Calculations on Mg₃Bi₂ [P3̄m1] (on the lattice of Mg3Sb2) with PBE yield a K0 of 52 GPa. Experiment gives unstrained Mg3Bi2 (trigonal CaAl2Si2-type, P-3m1) a bulk modulus of 37 GPa (300 K, equation of state fit to powder XRD). With r²SCAN, we obtain for TiCo6Ge4Si2 [P-6m2] a density of electronic states g(E) within roughly 0.4 eV on either side of the Fermi level of 0.601 states/eV per atom. With LDA, we obtain for Ta₃NbO₁₀ [Pm] (+1.2% biaxial strain in the (001) plane) a cell volume per atom of 17.0 A^3/atom. Calculations on TaMoS₄ [P6̄m2] with LDA yield a density of electronic states g(E) within roughly 0.2 eV on either side of the Fermi level of 0.396 states/eV per atom. Calculations on La₂CoSnO₆ [Fm3̄m] with MACE-MPA-0 (machine-learned potential) (remark: without LO-TO splitting) yield a top zone-centre optical mode of 727 1/cm. Calculations on Ga [Cmce] with PBEsol yield a lowest Γ-point phonon frequency excluding acoustic modes (imaginary reported as negative) of 62.64 1/cm. With r²SCAN, we obtain for Al₆N₅P [P3m1] (+1% biaxial strain in the (0001) plane) a cell volume per atom of 11.9 A^3/atom. Calculations on LiAlBiNbO₆ [Pm] with WC (remark: doubtful) yield a directionally averaged hole effective mass (harmonic mean) of 1.570 m_0. With PBEsol, we obtain for CoCu [Pmm2] a cell volume per atom of 10.9 A^3/atom. Calculations on w-BN (+1.2% uniaxial strain along [1-100]) with GFN1-xTB (tight binding) yield a directionally averaged hole effective mass (harmonic mean) of 0.985 m_0, a total energy per atom referenced to zero strain of 2.264 meV/atom and a uniaxial stress (tension positive) of 10.18 GPa. Calculations on Ge₃N₄ [P31c] (+1% biaxial strain in the (0001) plane) with LDA yield a total energy per atom referenced to zero strain of 2.718 meV/atom and a half-trace of the in-plane stress tensor (compression negative) of 3.630 GPa. Calculations on SiGeO₄ [Cmmm] with SCAN yield a theoretical energy gap of 3.88 eV. With PBEsol, we obtain for Sr₂ZrSnO₆ [Pmm2] a unit-cell edge length a of 4.107 angstrom, a b-axis lattice constant of 8.155 angstrom, a cell length c of 4.117 angstrom, a ρ of 5.795 g cm⁻³, a mean NN distance of 2.186 angstrom and a minimum pair distance r_min around Sn sites of 2.018 angstrom. With PBEsol, we obtain for LuWAs₃ [R3̄c] (at 2 GPa) a volume change of -1.935 %. Calculations on VOs6B3 [Cm] with PBE yield a magnetization M of 0.00 Bohr magnetons per atom. With r²SCAN, we obtain for Pd₄Se₃S₅ [R3] (+3% biaxial strain in the (10-10) plane) (remark: doubtful: the average over energy may be far from the value at the Fermi level itself, and can even change the other way) a density of electronic states g(E) within roughly 0.4 eV on either side of the Fermi level of 0.537 states/eV per atom.